DFT results

crystal  symmetry  system  functional  remark  result  lab value
Zr4PdAu  P4/mmm  -  r2SCAN+D3(BJ)  -  density of states within about 0.2 eV of the Fermi energy 0.516 states/eV per atom  -
tetragonal Cr2B  -  -  HSE06  -  density of states within about 0.4 eV of the Fermi energy 0.436 states/eV per atom  -
Al2Se3  Cc  -  SOGGA  -  E_f -0.74 eV atom⁻¹  formation enthalpy -566.8 kJ/mol (powder, 298 K, tabulated standard enthalpy of formation)
Hg3Al3Sb3SO2  Cm  -  SevenNet-l3i5 (machine-learned potential)  -  minimum optical phonon frequency ω_min at the Γ point (imaginary modes negative) 11.22 cm^-1  -
Hg4SSeTe2  Amm2  -  optB88-vdW  -  calculated E_gap 0.00 eV  -
Co6ZnGaSn4  P6/mmm  -  GAM  -  calculated E_gap 0.00 eV  -
Zr6ZnP2  P-62m  -  PBEsol  -  density of states within about 0.2 eV of the Fermi energy 0.845 states/eV per atom; G_VRH 66.98 GPa; aggregate Young's modulus Y (VRH) 172.2 GPa; single-crystal elastic constant C11 219.6 GPa; single-crystal elastic constant C12 94.76 GPa; single-crystal elastic constant C13 96.47 GPa  -
high-pressure clinoenstatite (MgSiO3)  C2/c  -  AM05  -  calculated E_gap 4.67 eV  MgSiO3 (enstatite, Pbca): band gap 8.8 eV (300 K, normal-incidence specular reflectance)
KTl2InBr4  P2/m  -2.4% biaxial strain in the (100) plane, other dimensions held  r2SCAN  without LO-TO splitting  ω_max(Γ) 132 cm^-1  -
Cd3HgSeTe3  R3m  -  HSE06  -  E_f -0.54 eV atom⁻¹  -
Zr3RuAl3Sn2  P-62m  -  LDA  -  density of states within about 0.2 eV of the Fermi energy 0.622 states/eV per atom  -
rutile TiO2  -  -  PBEsol  -  mean electronic dielectric constant ε_∞ 7.885; static refractive index n(0) averaged over directions 2.808; birefringence Δn (n_e − n_o) 0.253  electronic permittivity 6.34 (average over crystal directions), refractive index 2.903 (rutile, at 589 nm, higher of two principal indices), size of the birefringence 0.287 (rutile, visible)
SrIn2H2  P-3m1  -  PET-OMat-S (machine-learned potential)  -  G_VRH 22.73 GPa; aggregate Young's modulus Y (VRH) 55.84 GPa; single-crystal elastic constant C11 83.09 GPa; single-crystal elastic constant C12 37.71 GPa; single-crystal elastic constant C13 11.53 GPa; single-crystal elastic constant C33 45.44 GPa  -
Cu2CdSnSe3Te  Cm  -0.5% biaxial strain in the (010) plane  r2SCAN  -  unit cell dimension a 8.389 Å; length of lattice vector b 8.441 Å; cell length c 7.146 Å; mass per unit volume 5.821 g/cm3; mean nearest-neighbor separation 2.490 Å; distance from tin to the closest atom in its first coordination shell 2.587 Å  -
Pt3CuAl2  P4/mmm  -  r2SCAN  -  density of states within about 0.2 eV of the Fermi energy 0.278 states/eV per atom; Drude plasma energy ħω_p averaged over directions 6.790 eV; ab-plane unscreened plasma frequency 7.693 eV; ω_p ∥ c 4.463 eV; direction-averaged resistivity scaling figure of merit (ρ_0λ) 10.55 10⁻¹⁶ Ω m²; in-plane ρ_0 × λ (⊥ c) 8.135 10⁻¹⁶ Ω m²  -
LiVTe2  P63/mmc  +1% biaxial strain in the (0001) plane  HSE06  without LO-TO splitting  ω_max(Γ) 341 cm^-1  -